1T-Sc2CCl2 (space group P-3m1)
functional: DFT (r2SCAN)
computed smallest direct gap: 1.46 eV

GaNiTa (space group No. 216)
functional: hybrid DFT (HSE06)
computed smallest direct gap: 0.46 eV
computed band gap with SOC: 0.28 eV

ZnGeMoO$_6$ (space group No. 113)
functional: hybrid DFT (HSE06)
computed smallest direct gap: 5.08 eV
computed band gap with SOC: 4.99 eV
crystal density: 4.30 g cm⁻³
E$_{hull}$ (compound itself excluded from the hull): 154 meV/atom

BeGaSiN3 (space group Cc)
functional: hybrid DFT (HSE06)
computed smallest direct gap: 5.77 eV

B$_2$AsP (space group No. 156)
functional: hybrid DFT (HSE06)
computed smallest direct gap: 3.30 eV
computed band gap with SOC: 1.61 eV

K$_3$Nb$_3$O$_{12}$B$_2$ (space group No. 26)
functional: hybrid DFT (HSE06)
computed smallest direct gap: 3.95 eV

Ba$_{13}$Ra$_3$O$_{16}$ (space group No. 229)
functional: hybrid DFT (HSE06)
computed smallest direct gap: 3.17 eV
computed band gap with SOC: 2.96 eV

Ru$_2$GeSi (space group No. 4)
functional: DFT (r2SCAN)
computed smallest direct gap: 0.25 eV
expt.: RuSi0.5Ge0.5 (alloy, P213): band gap = 0.2 eV (electrical transport)